DFT results

At the GGA-PBEsol level, Ga₂ScInO₆ (No. 1) shows a density of 5.480 g/cm³, a mean distance to the nearest neighbour of 1.929 Å, a lattice constant a of 6.388 Å, a lattice constant b of 6.559 Å, a lattice constant c of 6.860 Å and a mean distance from In to its 4 nearest neighbours of 2.076 Å.

At the PET-OMAD-S (machine-learned potential) level, Sn₂Si₃Ge (No. 8) shows a shear modulus (Hill average) of 31.12 GPa, a Young's modulus (Hill average) of 80.15 GPa, a highest zone-centre vibration of the computed cell of 451.9 cm⁻¹ and an energy of mixing from SnSi2 and SnGe2 in the C2/m structure of 3.745 meV/atom.

When Co (fcc, Fm-3m) is measured, the work function is 5 eV. According to GGA-PBEsol, the (111) surface plane of fcc cobalt (slab thickness = 16.1 Å) has a work function of 5.2 eV.

According to LDA, a neutral nitrogen vacancy (VN) (site 2 of 4) in ordered Zr₀.₅Ti₀.₅N (No. 65) (supercell size: 32 atoms) has a density of states within about 0.4 eV of the Fermi level of 0.405 states/eV per atom.

At the GGA-PBEsol level, Th₃Sc (No. 221) shows a shear modulus (Hill average) of 33.58 GPa, a Young's modulus (Hill average) of 84.44 GPa, a highest zone-centre vibration of the computed cell of 152.2 cm⁻¹, a Poisson's ratio (Hill average) of 0.257, a longitudinal speed of sound in a polycrystal of 3.115 km/s and a transverse speed of sound in a polycrystal of 1.780 km/s.

At the GGA-PBE level, the (110) surface plane of ScPdZnAl (No. 216) (slab thickness = 11.3 Å) shows a density of states within about 0.2 eV of the Fermi level of 0.532 states/eV per atom.

According to GGA-PBEsol, ordered Mg₀.₇₅Cd₀.₂₅F₂ (No. 65) has a lattice constant a of 6.685 Å, a lattice constant b of 6.769 Å, a lattice constant c of 6.350 Å, a density of 3.899 g/cm³, a mean distance to the nearest neighbour of 2.011 Å and a mean distance from F to its 3 nearest neighbours of 2.060 Å.

At the HSE06@PBE level, ordered SrSe₀.₅S₀.₅ (No. 123) shows a theoretical smallest direct gap of 3.323 eV.

According to r²SCAN, Bi substituting for S (next to 2 Pb and 4 Sn) in Pb3SnS4 (P4/mmm) (12.5% Bi) has a lattice constant a of 4.241 Å, a lattice constant c of 12.06 Å, a mean distance from the doped site to its 6 nearest neighbours of 3.064 Å and a change in volume per atom of 3.537 %.

According to GGA-PBEsol, gallium-site zinc (ZnGa) (site 1 of 2) in Ga₂AlP₃ (No. 156) (sublattice concentration 1/8) has a theoretical widest gap near the Fermi level of 1.342 eV and a theoretical gap between filled and empty levels of 0.000 eV.

According to HSEsol, the (100) surface of BaZnOS (Cmcm) (7.8 Å film) has a theoretical smallest direct gap of 3.193 eV.

Experimentally, HfSiO4 (I41/amd) has a volume of 10.73 Å³/atom (diffraction). At the revTPSS level, HfSiO₄ (hafnium silicate) (No. 186) shows a volume of 23 Å³/atom.